Calculated properties

Calculations on ZrOS (F-43m, no. 216) with DFT-PBE yield a lowest ω_opt(Γ) (< 0 if imaginary) of -53.76 cm⁻¹.

With EAM (force field), we obtain for TaCu (P-6m2) a lowest ω_opt(Γ) (< 0 if imaginary) of 74.56 cm⁻¹.

Calculations on Ni5Co2 (Immm, no. 71) (uniaxial strain ε = -1% along [100]) with MEAM (force field) yield an energy difference ΔE with respect to the unstrained lattice of 0.904 meV/atom and a σ_uniaxial (tensile > 0) of -2.681 GPa.

Calculations on zinc blende AlP (F-43m, no. 216) ((110) plane strained biaxially by -1.2%) with PBE+D3(BJ) yield an energy difference ΔE with respect to the unstrained lattice of 3.276 meV/atom and a direction-averaged in-plane stress σip (positive for tension) of -2.172 GPa.

Calculations on FeTiLa2O6 (P4/mmm, no. 123) with DFT (LDA) (remark: doubtful) yield a maximum site-projected spin moment of 0.837 Bohr magnetons.

With MACE-MPA-0 (machine-learned potential), we obtain for cubic diamond (C) (remark: without LO-TO splitting) a highest-frequency Γ mode without LO–TO splitting of 1161 cm⁻¹. As measured, it has a highest zone-centre phonon of 1332 cm⁻¹ (diamond, single crystal, T2g, Raman).

With DFT-PBE, we obtain for SiSbAsO7 (P63) a harmonic average of the effective mass of holes over crystal directions of 3.039 mₑ.

With PET-MAD-S 1.6 (machine-learned potential), we obtain for B3 MgO (remark: without LO-TO splitting) a highest-frequency Γ mode without LO–TO splitting of 512 cm⁻¹. When MgO (rocksalt, Fm-3m) is measured, the highest zone-centre phonon is 396.5 cm⁻¹ (single crystal, 295 K, infrared reflectance).

Calculations on ordered IrAl0.25Ga0.75 (Im-3m, no. 229) with DFT-PBE yield an E_f of -0.50 eV atom⁻¹.

Calculations on HgCdSSe (Pmm2) with DFT (LDA) yield an E_f of -0.41 eV atom⁻¹.

With DFT-PBE, we obtain for 4H-SiC ((0001) plane strained biaxially by +4.5%) a calculated direct band gap of 3.060 eV. When unstrained SiC (3C, F-43m) is measured, the smallest direct gap is 6.0 eV (298 K).

Calculations on HfSiO4 (I4_1/amd, no. 141) (+3.38% shear deformation between [100] and [001]) with HSE06@PBE yield a calculated bandgap of 7.23 eV. Experimentally, unstrained HfSiO4 (amorphous) has a band gap of 6.0 eV.

Calculations on TaNb4N5 (R-3m) (at 12 GPa) with SevenNet-0 (machine-learned potential) yield a volume of 10.6 Å3/atom.

Calculations on PbHfBa2O6 (P4/mmm, no. 123) with DFT-PBE (remark: without LO-TO splitting) yield a highest-frequency Γ mode without LO–TO splitting of 659 cm⁻¹.

Calculations on Ir2EuB2 (Fddd, no. 70) with PBE+U yield a magnetic moment of 1.40 μB/atom.

With DFT-PBE, we obtain for ordered Ge0.75Si0.25 (P3m1, no. 156) (uniaxial strain ε = -1.2% along [1-100]) a volume of 22.8 Å3/atom.

Calculations on Ba2TiSnO6 (Amm2) with DFT-r2SCAN (remark: doubtful) yield a harmonic average of the effective mass of holes over crystal directions of 1.103 mₑ.

Calculations on ordered Ga0.5Al0.5Bi (Pmc2_1, no. 26) with AM05 (remark: doubtful) yield a DOS near EF (about ±0.2 eV) of 0.036 states/eV per atom.

Calculations on ordered InP0.2As0.2Sb0.6 (R3m, no. 160) with PET-MAD-S 1.6 (machine-learned potential) (remark: without LO-TO splitting) yield a highest-frequency Γ mode without LO–TO splitting of 301 cm⁻¹.

Calculations on Co10B4CTe (I422, no. 97) ((001) plane strained biaxially by -3%) with DFT-PBE yield a volume of 9.1 Å3/atom.

Calculations on ordered MoS1.5Se0.5 (P2_1/m, no. 11) (under biaxial strain of +2.4% in the (001) plane, other dimensions fixed) with GFN1-xTB (tight binding) (remark: doubtful: it relaxed to a cell whose proportions differ from the given one's by over 8%) yield a calculated direct band gap of 1.069 eV.

With MACE-MPA-0 (machine-learned potential), we obtain for Cu5AuI6 (P3m1, no. 156) a bulk elastic modulus of 38 GPa.

With DFT-PBE, we obtain for HfTi4CN4 (R3m, no. 160) (uniaxial strain ε = +2% along [11-20]) a volume of 10.3 Å3/atom.

Calculations on AlScBi2O6 (P4/mmm, no. 123) with DFT-PBE yield a volume of 12.3 Å3/atom.